Computed values

r²SCAN+rVV10 run on trigonal MoNbS3Se [P3m1, no. 156], +2.4% (10-10) biaxial strain finished: theoretical band gap = 0.00 eV
PBE0 run on trigonal SnHfS4 [P3m1, no. 156], (0001) in-plane biaxial strain of +2%, no out-of-plane cell relaxation finished: theoretical band gap = 2.56 eV
HSE06 run on MnCdCl4, freestanding sheet, +3.6% equibiaxial in-plane strain finished: theoretical band gap = 4.55 eV
HSE06@PBE run on tetragonal PbLi2GeS4 [I-4, no. 82], in the Li2PbGeSe4 lattice finished: theoretical band gap = 2.23 eV; vs expt.: unstrained PbLi2GeS4 (I-42m): band gap = 2.41 eV
HSE06+D3(BJ)-ATM run on rhombohedral SnSTe [R3m, no. 160] finished: theoretical band gap = 0.00 eV
r2SCAN run on monoclinic VTa3O10 [Pm, no. 6], +1.6% (001) biaxial strain finished: theoretical band gap = 1.71 eV
rev-vdW-DF2 run on rhombohedral Ga2In3P4As [R3m, no. 160], +0.75% uniaxial strain parallel to [0001] (remark: doubtful: the gap is so narrow that the bands may be crossed or inverted) finished: theoretical band gap = 0.12 eV
LDA run on orthorhombic VScGe4 [F222, no. 22] finished: theoretical band gap = 0.00 eV
PBEsol run on trigonal AlIn5N6 [P31m, no. 157] finished: theoretical band gap = 0.25 eV
r2SCAN run on HfTi3N4 [R-3m], +2% uniaxial strain along [0001] finished: theoretical band gap = 0.00 eV
PBEsol run on cubic In2MgLi [F-43m, no. 216] finished: theoretical band gap = 0.00 eV
PBEsol run on monoclinic InPtRuSb [Cm, no. 8], +2.4% (001) biaxial strain finished: theoretical band gap = 0.00 eV